FeSO4F (C2/c) | PBE+U | length of lattice vector a: 7.366 Å | unit cell dimension b: 7.326 Å | c-axis length: 7.433 Å | lattice parameter β (conventional cell): 119.5 degrees; vs measured: a = 7.365, b = 7.09, c = 7.368 Å (2 K, neutron powder diffraction, on the paper's own axes)
MgVOs2C4 (P4mm, No. 99) | GGA-PBE | calculated density: 8.812 g/cm³ | nearest-neighbor distance averaged over all atoms: 1.731 Å | length of lattice vector a: 3.635 Å | c-axis length: 7.183 Å | mean radius of the first coordination shell around the vanadium site: 1.768 Å
CdZn5S5Se (P3m1, No. 156), -1.6% biaxial strain in the (10-10) plane | GGA-PBE | c-axis length: 19.10 Å | calculated density: 4.412 g/cm³ | nearest-neighbor distance averaged over all atoms: 2.363 Å | shortest Se–neighbor distance in the first coordination shell: 2.430 Å | distance from selenium to the furthest atom in its first coordination sphere: 2.454 Å | ε_zz (z normal to the (10-10) plane): 1.377 %
dhcp Co (P63/mmc) | PW91 | volume per atom: 10.9 Å^3/atom; vs measured: Co (Fm-3m): volume 11.13 Å³/atom (291 K, diffraction)
Li2Au3H6 (C2/m, No. 12) | r²SCAN+D4 | mean density of states in a window of roughly ±0.4 eV centred on E_F: 0.098 states/eV per atom
NiInCu (I4mm), at 3 GPa | vdW-DF-C09 | mean density of states in a window of roughly ±0.2 eV centred on E_F: 0.483 states/eV per atom | average electron speed at the Fermi level: 6.805 10⁵ m/s
hafnium nitride (P63/mmc, No. 194), -3% biaxial strain in the (0001) plane | PET-MAD-S 1.6 (machine-learned potential) | E_strained − E_unstrained: 37.84 meV atom⁻¹ | mean biaxial stress (tension positive): -19.02 GPa
Fe2Co3Ni3 (P4mm) | GGA-PBEsol | length of lattice vector a: 3.487 Å | c-axis length: 6.960 Å | calculated density: 9.114 g/cm³ | nearest-neighbor distance averaged over all atoms: 2.454 Å | shortest Ni–neighbor distance in the first coordination shell: 2.460 Å | distance from nickel to the furthest atom in its first coordination sphere: 2.484 Å
ZrTaC2 (P4/mmm, No. 123), +2.25% shear strain between [001] and [110] | GGA-PBE | mean density of states in a window of roughly ±0.2 eV centred on E_F: 0.286 states/eV per atom | average electron speed at the Fermi level: 7.402 10⁵ m/s | E_strained − E_unstrained: 3.287 meV atom⁻¹ | shear stress: 3.889 GPa
MgGd3Co8 (R3m, No. 160) | PBE+U | formation energy from the elements: -0.13 eV/atom
Sr3PCl3 (Pm-3m, No. 221) | GGA-PBE | relative permittivity ε_r (electronic contribution, averaged over directions): 4.289 | isotropically averaged refractive index n(λ → ∞): 2.071 | optical birefringence (extraordinary minus ordinary): 0.000
Ta2NbVO10 (Pm, No. 6) | HSEsol | computed direct gap E_g,dir: 3.124 eV
NbZrSnO6 (P3m1) | MACE-MPA-0 (machine-learned potential) | bulk modulus K: 143 GPa
rock-salt lead telluride (Fm-3m, No. 225), -2% uniaxial strain along [001] | optB88-vdW | volume per atom: 36.2 Å^3/atom; vs measured: unstrained PbTe (Fm-3m): volume 33.36 Å³/atom (120 K, diffraction)
GaBSb2 (P-4m2), at 4 GPa | GGA-PBE | length of lattice vector a: 3.946 Å | c-axis length: 5.776 Å | calculated density: 5.982 g/cm³ | nearest-neighbor distance averaged over all atoms: 2.391 Å
cesium calcium iodide (Pnma, No. 62), on the lattice of RbCaI3 | revPBE | effective mass of electrons: 0.73 m_0